gahnite (Al2O4Zn) (biaxially strained by -1.5% in the (001) plane) was studied in revPBE, where its atomic volume equals 10 Å³ per atom. As measured, unstrained Al2O4Zn (Fd-3m) has a volume of 9.44 Å³/atom (diffraction). Within r2SCAN meta-GGA, Al2InN6Sc3 in Pmm2 is found to have a hole effective mass mh* harmonically averaged over directions of 0.466 m_e.